First-principles data

Formula	Space group	System	Theory	Remark	Result	measured
hexagonal InNbS2	P-6m2	-	DFT (PBEsol)	-	volume 20.1 Å³ per atom	-
CoNi3Ge2Si2	Pm	+1% uniaxial strain along [001]	r2SCAN meta-GGA	-	volume 12.5 Å³ per atom	-
SrCaMoWO8	I-4	+3% biaxial strain in the (001) plane	DFT (PBEsol)	doubtful	hole mass (harmonic mean over directions) 2.615 m_e	-
aluminum arsenide (AlAs)	-	-	PET-MAD-S 1.6 (machine-learned potential)	-	energy relative to the wurtzite structure -8.41 meV/atom	-
monoclinic LN (LiNbO3)	C2/m	+2% isotropic strain within the (001) plane	DFT (PBE)	-	lattice constant a 5.194 Å; lattice constant b 9.955 Å; lattice constant c 5.191 Å; density 3.684 g/cm³; mean distance to the nearest neighbour 1.965 Å; shortest distance from O to its first shell of neighbours 1.944 Å	unstrained LiNbO3 (R3c): density = 4.64 g/cm³ (298 K)
tetragonal TaGeSi	I4mm	same cell size and shape as WGeSi	vdW-DF-cx	-	density of states at the Fermi level 0.267 states/eV per atom; mean Fermi velocity 8.207 10⁵ m/s	-
rhombohedral ordered Mg0.5Zn0.5Se	R3m	-	DFT (PBEsol)	-	lowest optical phonon at the zone centre (negative if imaginary) 37.97 cm⁻¹; mean electronic relative permittivity 5.987; long-wavelength refractive index (mean over directions) 2.447	-
Nb	Im-3m	at 6 GPa	PW91	-	density of states within about 0.2 eV of the Fermi level 1.454 states/eV per atom; mean Fermi velocity 5.815 10⁵ m/s; Drude plasma energy (mean over directions) 9.700 eV; resistivity times mean free path, ρλ (mean over directions) 3.733 10⁻¹⁶ Ω m²	Nb (Im-3m) at ambient pressure: plasma energy = 7.91 eV (from infrared Drude fit, optical), product of resistivity and mean free path = 3.72 10⁻¹⁶ Ω m² (the material constant of Mayadas et al.)
AuAlTeSe	Pmm2	-	PET-OMat-S+D3(BJ) (machine-learned potential)	-	formation energy -0.22 eV per atom	-
cubic FeVSb	F-43m	-	DFT (PBEsol)	-	hole mass (harmonic mean over directions) 1.063 m_e; shear modulus (Hill average) 64.12 GPa; Young's modulus (Hill average) 171.8 GPa; elastic constant C11 310.5 GPa; elastic constant C12 112.7 GPa	-
monoclinic InAgSTe	C2	atomic ordering with C2 symmetry	DFT (PBE)	-	formation energy -0.33 eV per atom	-
orthorhombic ordered Si0.5Sn0.5	Imm2	-	DFT (PBE)	-	elastic Debye temperature 278.1 K	-